Computed values

ordered Hf₀.₄Zr₀.₆N (space group R3̄m), +1.5% (0001) biaxial strain by DFT (PBE) -> a-axis length 3.281 Å, unit-cell parameter c 39.10 Å, D_calc 9.573 g/cm^3, mean NN distance 2.285 Å, shortest Zr–neighbor distance in the first coordination shell 2.303 Å, largest Zr–ligand distance in the first coordination shell 2.332 Å
NdGaO₃ (neodymium gallate) (space group Pm3̄m) by DFT (PBE) -> a-axis length 3.878 Å, D_calc 7.457 g/cm^3, mean NN distance 2.100 Å; vs measured: NdGaO3 (perovskite, Pnma): density 7.561 g/cm³ (from unit-cell volume)
ordered Mo₀.₇₅W₀.₂₅Te₂, ultrathin sheet by DFT (PBE) -> a-axis length 6.936 Å, lattice parameter b 12.69 Å, mean NN distance 2.744 Å, out-of-plane distance between the outermost atoms 4.148 Å
In2AlAs3 (space group Cm), Imm2 order by DFT (PBE) -> a-axis length 7.385 Å, lattice parameter b 12.78 Å, unit-cell parameter c 4.259 Å, D_calc 4.869 g/cm^3, mean NN distance 2.546 Å
Na₂H₃CO₄F (space group P2₁/m), +2% (010) biaxial strain by r2SCAN meta-GGA -> a-axis length 5.119 Å, lattice parameter b 6.135 Å, unit-cell parameter c 7.247 Å, D_calc 2.195 g/cm^3, mean NN distance 1.365 Å, shortest Na–neighbor distance in the first coordination shell 2.340 Å
chromium nickel oxide (CrNiO₃) (space group R3̄) by PBE+U -> a-axis length 5.028 Å, unit-cell parameter c 13.68 Å
Cu2SiP2Cl2 (space group Fmm2) by PBE+D3(BJ) -> a-axis length 5.583 Å, lattice parameter b 8.543 Å, unit-cell parameter c 12.29 Å, D_calc 3.263 g/cm^3, mean NN distance 2.150 Å
lanthanum yttrium aluminum oxide (LaYAl₂O₆) (space group I4̄2m) by DFT (PBEsol) -> a-axis length 5.262 Å, unit-cell parameter c 7.546 Å, D_calc 6.005 g/cm^3, mean NN distance 1.995 Å, shortest Y–neighbor distance in the first coordination shell 2.328 Å, largest Y–ligand distance in the first coordination shell 2.631 Å
ruthenium tantalum oxide (RuTa₃O₈) (space group Cm), pressure: 6 GPa by r2SCAN meta-GGA -> a-axis length 12.28 Å, lattice parameter b 3.991 Å, unit-cell parameter c 6.561 Å, D_calc 8.477 g/cm^3, mean NN distance 1.914 Å, ⟨d⟩ from the Ru site to its 7 NNs 2.115 Å
orthorhombic calcium chloride (space group Pnnm) by DFT (PBEsol) -> a-axis length 6.202 Å, lattice parameter b 6.421 Å, unit-cell parameter c 4.129 Å, D_calc 2.241 g/cm^3, mean NN distance 2.720 Å; vs measured: a = 6.261, b = 6.429, c = 4.167 Å (298 K, X-ray powder diffraction, on the paper's own axes), density 2.15 g/cm³ (given as specific gravity)
ordered In₀.₆Ga₀.₄P₀.₆As₀.₄ (space group R3m) by DFT (PBEsol) -> a-axis length 4.092 Å, unit-cell parameter c 50.30 Å, D_calc 4.963 g/cm^3, mean NN distance 2.455 Å
TiTa₃Co₈ intermetallic (space group P3m1), uniaxial strain ∥ [0001]: +0.75% by DFT-LDA -> a-axis length 4.633 Å, unit-cell parameter c 7.629 Å, D_calc 12.44 g/cm^3, mean NN distance 2.441 Å, shortest Co–neighbor distance in the first coordination shell 2.298 Å, largest Co–ligand distance in the first coordination shell 2.343 Å
platinum palladium silicide (PtPdSi₂) (space group Pmn2₁) by DFT (PBE) -> a-axis length 3.580 Å, lattice parameter b 5.620 Å, unit-cell parameter c 6.049 Å, D_calc 9.761 g/cm^3, mean NN distance 2.443 Å, shortest Si–neighbor distance in the first coordination shell 2.433 Å
orthorhombic tridymite (silica) (space group C222₁), uniaxial strain ∥ [100]: +1.5% by DFT (PBE) -> a-axis length 5.109 Å, lattice parameter b 8.902 Å, D_calc 2.084 g/cm^3, mean NN distance 1.621 Å, shortest Si–neighbor distance in the first coordination shell 1.616 Å, largest Si–ligand distance in the first coordination shell 1.627 Å; vs measured: SiO2 (C2221): a = 5.034, b = 8.755, c = 8.212 Å (diffraction, on the paper's own axes); unstrained SiO2 (α-tridymite, C2221): density 2.26 g/cm³ (natural mineral)
cuprite (cuprous oxide), -1.2% (111) biaxial strain by DFT (PBE) -> a-axis length 4.305 Å, D_calc 5.960 g/cm^3, mean NN distance 1.864 Å, shortest Cu–neighbor distance in the first coordination shell 1.863 Å, largest Cu–ligand distance in the first coordination shell 1.868 Å, perpendicular strain ε_⊥ along the (111) normal 2.121 %; vs measured: unstrained Cu2O (cubic, Pn-3m): a = 4.26 Å, density 6 g/cm³
ZnSiN2 (space group P-6m2) by PBE+D3(BJ) -> a-axis length 3.141 Å, unit-cell parameter c 5.411 Å, D_calc 4.362 g/cm^3, mean NN distance 1.814 Å, shortest Zn–neighbor distance in the first coordination shell 1.814 Å, largest Zn–ligand distance in the first coordination shell 1.814 Å